First-principles data

DFT-HSE06 predicts that YB3O6 in #72 has a calculated VBM–CBM gap of 6.9 eV. DFT-r2SCAN predicts that LiCrO4 in #63 has a net magnetic moment μ of 0.2 μ_B/atom. r2SCAN+rVV10 gives Cs3Ag3P2 in #166 a mass per unit volume of 5.30 g/cm^3, an energy relative to the most stable decomposition products of -41 meV/atom and a cohesive energy per atom of 2.78 eV atom⁻¹. DFT-r2SCAN gives MgBe2S4 in #58 a net magnetic moment μ of 0.0 μ_B/atom. DFT-HSE06 gives TlUS3 in #148 a calculated VBM–CBM gap of 1.4 eV. r2SCAN+U gives Cr3NbO8 in P2 a calculated VBM–CBM gap of 0.0 eV. DFT-PBE predicts that Cs3TaTe4 in #217 has a calculated Eg^dir of 1.57 eV. DFT-r2SCAN predicts that Gd3Al11 in #71 has a volume of 19 A^3/atom. r2SCAN+U gives Li6CoCl8 in #225 a ΔHf of -1.9 eV atom⁻¹. DFT-r2SCAN predicts that Fe3AlO6 in Ima2 has a mass per unit volume of 4.62 g/cm^3, an energy relative to the most stable decomposition products of 72 meV/atom and a cohesive energy per atom of 5.48 eV atom⁻¹. DFT-r2SCAN predicts that Na2Ag4SeS2 in #156 has a ΔHf of -0.5 eV atom⁻¹. DFT-PBE gives Li3Ge in #12 a ΔHf of -0.3 eV atom⁻¹. r2SCAN+rVV10 gives TlAgMnTe2 in #119 a mass per unit volume of 7.32 g/cm^3, an energy relative to the most stable decomposition products of -2 meV/atom and a cohesive energy per atom of 3.17 eV atom⁻¹. DFT-r2SCAN gives Y3GaO6 in #36 a mass per unit volume of 5.42 g/cm^3 and a cohesive energy per atom of 6.67 eV atom⁻¹. r2SCAN+rVV10 gives Ba5Tl2Pb in #140 a net magnetic moment μ of 0.2 μ_B/atom. DFT-r2SCAN gives YMg2Si2 in #123 a volume of 20 A^3/atom. r2SCAN+U predicts that Fe2W3O12 in #60 has a highest magnetic moment on any atom of 4.05 Bohr magnetons, a spontaneous magnetization of 0.00 T and an energy by which FM order is favored over the best competing order of -5 meV per magnetic atom. DFT-r2SCAN predicts that SrCaCl3 in #65 has a volume of 31 A^3/atom. DFT-r2SCAN gives TiAs2 in #62 a net magnetic moment μ of 0.0 μ_B/atom. r2SCAN+U predicts that Cs2NiFeO4 in #82 has a mass per unit volume of 5.10 g/cm^3. DFT-r2SCAN predicts that CuCo2O4 in #141 has a highest magnetic moment on any atom of 0.52 Bohr magnetons, a spontaneous magnetization of 0.00 T and an energy by which FM order is favored over the best competing order of -9 meV per magnetic atom. In experiments on ZnIn2Te4 (I-4), the band gap is 1.4 eV (roughly, a direct gap, at an unstated temperature, by optical absorption). optB88-vdW predicts that ZnIn2Te4 in I-4 has a calculated VBM–CBM gap of 0.7 eV. DFT-r2SCAN predicts that EuAuSi in P-6m2 has a ΔHf of -0.8 eV atom⁻¹. DFT-r2SCAN gives TaMo2N2 in P63/mmc a volume of 12 A^3/atom. r2SCAN+rVV10 gives CuAuIn2Te4 in #113 a net magnetic moment μ of 0.0 μ_B/atom. r2SCAN+rVV10 gives In2Ta3Cl9 in #12 a mass per unit volume of 5.24 g/cm^3, an energy relative to the most stable decomposition products of -17 meV/atom and a cohesive energy per atom of 4.43 eV atom⁻¹. a fit to the RPA's screening (on r2SCAN's bands) predicts that orthorhombic LiInS2 has an inverse screening length of 1.19 Å⁻¹. DFT-r2SCAN gives ScCoIr2B2 in #65 a ΔHf of -0.6 eV atom⁻¹. r2SCAN+U gives Rb2FeO4 in P-3m1 a highest magnetic moment on any atom of 1.43 Bohr magnetons, a spontaneous magnetization of 0.00 T and an energy by which FM order is favored over the best competing order of -1 meV per magnetic atom. DFT-r2SCAN gives TlThF5 in #12 a calculated VBM–CBM gap of 4.8 eV. Experimentally, MgTe (P63mc) has a volume of 33.00 Å³/atom (diffraction). DFT-PBE predicts that zinc-blende MgTe has a volume of 34 A^3/atom. DFT-r2SCAN gives LaPt2AlSn in #129 a calculated VBM–CBM gap of 0.0 eV.